CsNi3Sn5 (P6/mmm, no. 191), compare: unasked by DFT-LDA → LDA equilibrium volume 24.18 A^3/atom, LDA formation energy -0.269 eV/atom
ordered MoTe1.5Se0.5 (R3m, no. 160), compare: mixture by DFT-LDA → LDA equilibrium volume 23.03 A^3/atom, LDA formation energy -0.388 eV/atom
BiGe2NaO6 (R3, no. 146), compare: mixture by DFT-LDA → LDA equilibrium volume 10.35 A^3/atom, LDA formation energy -1.824 eV/atom
FeMnRbS3 (C222_1, no. 20), compare: mixture by DFT-LDA → LDA equilibrium volume 19.77 A^3/atom, LDA formation energy -0.821 eV/atom, maximum local magnetic moment (LDA) 1.04 Bohr magnetons
full-Heusler GdPd2Sn, compare: structure by DFT-LDA → LDA equilibrium volume 18.49 A^3/atom, LDA formation energy -0.858 eV/atom, maximum local magnetic moment (LDA) 6.93 Bohr magnetons
ClNTa (Pmmn, no. 59), compare: mixture by DFT-LDA → LDA equilibrium volume 16.42 A^3/atom, LDA formation energy -1.461 eV/atom
Co3LaNi2 (P6/mmm, no. 191), compare: mixture by DFT-LDA → LDA equilibrium volume 13.28 A^3/atom, LDA formation energy -0.088 eV/atom, maximum local magnetic moment (LDA) 1.32 Bohr magnetons
B2Os3Th (P6/mmm, no. 191), compare: mixture by DFT-LDA → LDA equilibrium volume 13.33 A^3/atom, LDA formation energy -0.361 eV/atom
S-phase Al2CuMg, compare: elements by DFT-LDA → LDA equilibrium volume 15.66 A^3/atom, LDA formation energy -0.202 eV/atom; vs expt.: volume 16.55 Å³/atom (diffraction), formation enthalpy -63.22 kJ/mol
Heusler AlPt2Sc, compare: mixture by DFT-LDA → LDA equilibrium volume 15.39 A^3/atom, LDA formation energy -1.145 eV/atom
Be2PdS3 (P4_2/mmc, no. 131), compare: mixture by DFT-LDA → LDA equilibrium volume 15.11 A^3/atom, LDA formation energy -0.891 eV/atom
LiCu3O4 (Pm-3n), compare: mixture by DFT-LDA → LDA equilibrium volume 9.11 A^3/atom, LDA formation energy -1.088 eV/atom, maximum local magnetic moment (LDA) 0.00 Bohr magnetons
Ir5Th (P6/mmm, no. 191), compare: mixture by DFT-LDA → LDA equilibrium volume 17.06 A^3/atom, LDA formation energy -0.376 eV/atom; vs expt.: volume 17.61 Å³/atom (diffraction)
AcAlPt (P2_13, no. 198), compare: elements by DFT-LDA → LDA equilibrium volume 24.42 A^3/atom, LDA formation energy -0.986 eV/atom
CsInTe3 (P2_1/c, no. 14), compare: mixture by DFT-LDA → LDA equilibrium volume 38.10 A^3/atom, LDA formation energy -0.537 eV/atom
CuLiO2 (C2/m, no. 12), compare: structure by DFT-LDA → LDA equilibrium volume 8.83 A^3/atom, LDA formation energy -1.342 eV/atom
Co2IO6 (P312, no. 149), compare: mixture by DFT-LDA → LDA equilibrium volume 9.75 A^3/atom, LDA formation energy -0.866 eV/atom, maximum local magnetic moment (LDA) 2.17 Bohr magnetons
CsF3Ge (R3m, no. 160), compare: mixture by DFT-LDA → LDA equilibrium volume 18.63 A^3/atom, LDA formation energy -2.620 eV/atom
Y2Pt3Si (P-1), compare: mixture by DFT-LDA → LDA equilibrium volume 18.29 A^3/atom, LDA formation energy -1.214 eV/atom
MnNiSn (F-43m, no. 216), compare: mixture by DFT-LDA → LDA equilibrium volume 15.44 A^3/atom, LDA formation energy 0.048 eV/atom, maximum local magnetic moment (LDA) 2.90 Bohr magnetons
BeCrN4Zn2 (I-4, no. 82), compare: mixture by DFT-LDA → LDA equilibrium volume 9.70 A^3/atom, LDA formation energy -0.590 eV/atom
calcium metatantalate (Pmc2_1, no. 26), compare: structure by DFT-LDA → LDA equilibrium volume 12.48 A^3/atom, LDA formation energy -3.339 eV/atom; vs expt.: CaTa2O6 (Pnma): volume 12.41 Å³/atom (diffraction)
AlNaS2 (R-3m, no. 166), compare: structure by DFT-LDA → LDA equilibrium volume 17.14 A^3/atom, LDA formation energy -1.280 eV/atom
CuPSiZr (P4/nmm, no. 129), compare: mixture by DFT-LDA → LDA equilibrium volume 14.50 A^3/atom, LDA formation energy -0.826 eV/atom
Lu3Ni2O9Ta (P2_12_12_1, no. 19), compare: mixture by DFT-LDA → LDA equilibrium volume 10.58 A^3/atom, LDA formation energy -2.912 eV/atom, maximum local magnetic moment (LDA) 1.30 Bohr magnetons
Ba2(BO3)(NO3) (Pmmn), compare: mixture by DFT-LDA → LDA equilibrium volume 12.45 A^3/atom, LDA formation energy -2.345 eV/atom
lithium hydroxide (P4/nmm, no. 129), compare: structure by DFT-LDA → LDA equilibrium volume 7.94 A^3/atom, LDA formation energy -1.771 eV/atom; vs expt.: volume 9.08 Å³/atom (diffraction), formation enthalpy -484.93 kJ/mol (298.15 K)
Na2S (Pnma), compare: structure by DFT-LDA → LDA equilibrium volume 19.86 A^3/atom, LDA formation energy -1.095 eV/atom; vs expt.: Na2S (Fm-3m): volume 23.39 Å³/atom (diffraction), formation enthalpy -364.8 kJ/mol (298 K)
Pd2ZnZr (Fm-3m, no. 225), compare: structure by DFT-LDA → LDA equilibrium volume 15.52 A^3/atom, LDA formation energy -0.665 eV/atom
PdBi2 (Pnnm), compare: structure by DFT-LDA → LDA equilibrium volume 25.41 A^3/atom, LDA formation energy -0.228 eV/atom; vs expt.: PdBi2 (I4/mmm): volume 24.46 Å³/atom (diffraction)
F3LiSn (R3m, no. 160), compare: mixture by DFT-LDA → LDA equilibrium volume 11.96 A^3/atom, LDA formation energy -2.711 eV/atom
NdCuO2 (R-3m), compare: mixture by DFT-LDA (remark: 4f levels left out) → LDA equilibrium volume 16.47 A^3/atom, LDA formation energy -2.429 eV/atom; vs expt.: volume 16.99 Å³/atom (diffraction)